{"formula": "MnP-type PtGe", "sg": "Pnma", "case": "-1.5% biaxial strain in the (100) plane", "xc": "r2SCAN meta-GGA", "lattice parameter along the a axis [Å]": 5.877, "b lattice parameter [Å]": 3.662, "c-axis length [Å]": 6.023, "theoretical density [g/cm³]": 13.72, "mean nearest-neighbour distance [Å]": 2.488, "shortest Ge–X distance (X in the first shell) [Å]": 2.488, "measured": "PtGe (Pnma): a = 5.75, b = 3.72, c = 6.11 Å (powder, X-ray diffraction, on the paper's own axes)"}